First-principles data

When SrHfSb2S2 [P4mm] is calculated with r2SCAN, the lattice constant a is 4.070 Å, the lattice constant c is 8.833 Å, the density is 6.511 g/cm³ and the mean distance to the nearest neighbour is 2.751 Å.

When a sheet of HfSe2 is calculated with PBEsol, the lattice constant a is 3.707 Å, the mean distance to the nearest neighbour is 2.654 Å and the height between the outermost atoms is 3.140 Å.

We ran PBE on antiperovskite Sc3BIn and found that its lattice constant a is 4.688 Å, its density is 4.197 g/cm³ and its mean distance to the nearest neighbour is 2.538 Å. When Sc3BIn (Pm-3m) is measured, a = 4.56 Å (diffraction).

When PbSnHfTiO6 [F-43m] (under 9 GPa pressure) is calculated with PBEsol, the lattice constant a is 7.909 Å, the density is 8.705 g/cm³, the mean distance to the nearest neighbour is 2.107 Å, the shortest distance from Ti to its first shell of neighbours is 1.920 Å, the longest distance from Ti to its first shell of neighbours is 1.920 Å and the change in volume is -4.298 %.

When diamond (carbon) is calculated with PBEsol, the lattice constant a is 3.554 Å, the density is 3.555 g/cm³, the mean distance to the nearest neighbour is 1.539 Å, the shortest distance from C to its first shell of neighbours is 1.539 Å and the longest distance from C to its first shell of neighbours is 1.539 Å. Experiment gives C (Fd-3m) a = 3.566 Å (cubic diamond, X-ray diffraction) and a density of 3.51 g/cm³ (diamond, 298 K, type I).

We ran PBE+D3(BJ) on NbMo2ReS8 [P-6m2] ((0001) in-plane biaxial strain of -1.5%) and found that its lattice constant a is 3.155 Å, its lattice constant c is 23.85 Å, its density is 5.876 g/cm³, its mean distance to the nearest neighbour is 2.406 Å, its shortest distance from Re to its first shell of neighbours is 2.390 Å and its longest distance from Re to its first shell of neighbours is 2.390 Å.

We ran PBE on InCuO [Cmme] and found that its lattice constant a is 6.020 Å, its lattice constant b is 8.346 Å, its lattice constant c is 4.480 Å, its density is 5.735 g/cm³ and its mean distance to the nearest neighbour is 2.022 Å.

We ran r2SCAN on Sb8Se3Te [P3m1] and found that its lattice constant a is 4.161 Å, its lattice constant c is 23.85 Å, its density is 6.215 g/cm³, its mean distance to the nearest neighbour is 2.903 Å, its shortest distance from Te to its first shell of neighbours is 3.027 Å and its longest distance from Te to its first shell of neighbours is 3.644 Å.

We ran PBEsol on MnHgSSe [P3m1] (under 0.5 GPa pressure) and found that its lattice constant a is 4.133 Å, its lattice constant c is 6.689 Å, its density is 6.151 g/cm³, its mean distance to the nearest neighbour is 2.439 Å, its shortest distance from S to its first shell of neighbours is 2.341 Å and its longest distance from S to its first shell of neighbours is 2.554 Å.

When AuBiSn2O6 [Pmm2] is calculated with PBE (remark: doubtful), the lattice constant a is 4.101 Å, the lattice constant b is 8.716 Å and the lattice constant c is 4.046 Å.

When Hf3V2Te10 [P-3m1] is calculated with PBE+D3(BJ), the lattice constant a is 3.779 Å, the lattice constant c is 32.02 Å, the density is 8.024 g/cm³ and the mean distance to the nearest neighbour is 2.798 Å.

We ran PBE on CaBe2Ge2-type SrPt2As2 and found that its lattice constant a is 4.544 Å, its lattice constant c is 9.948 Å, its density is 10.15 g/cm³, its mean distance to the nearest neighbour is 2.715 Å, its shortest distance from As to its first shell of neighbours is 2.521 Å and its longest distance from As to its first shell of neighbours is 2.603 Å.